## demicheleite-(I) (BiSI) [Pnma, no. 62]
r2SCAN results
enthalpy of formation: -0.56 eV atom⁻¹
observed: formation enthalpy -116.3 kJ/mol (powder, 298 K, decomposition pressure measurements)

## Pt [Fm-3m], (110) surface, 7.0 Å film
PBEsol results
remark: doubtful: it includes the strain energy of another functional's geometry
specific surface energy: 2.25 J m-2
observed: Pt (Fm-3m): mean surface energy 2.49 J/m² (by extrapolating the liquid's surface tension to 0 K)

## SbAsO4 [P2_1/m, no. 11], ultrathin sheet, 1 ML
rev-vdW-DF2 results
calculated minimum direct band gap: 3.462 eV

## ordered Ge1.5Si1.5N4 [P-6, no. 174], point defect Ga_Ge, site fraction 1/6
RPBE results
remark: doubtful: it includes the strain energy of another functional's geometry
ΔE_sub: 0.99 eV

## Sb2SSeTe [R3m, no. 160]
r²SCAN+D3(BJ) results
length of lattice vector a: 4.064 Å
unit-cell edge length c: 29.03 Å
crystallographic density D_x: 5.783 g/cm^3
average distance from each atom to its closest neighbor: 2.852 Å
average layer spacing d_avg: 9.677 Å

## tetragonal BaO2
r2SCAN results
average volume per atom: 16.6 Å3/atom
observed: volume 16.33 Å³/atom (diffraction)

## BP, point defect Si_B in a sheet, site fraction 1/16
HSE06 results
ionisation energy: 5.36 eV

## Co2NiSi6 [P-3m1], (10-10) surface, 6.5 Å film
MACE-MPA-0 (machine-learned potential) results
specific surface energy: 1.62 J m-2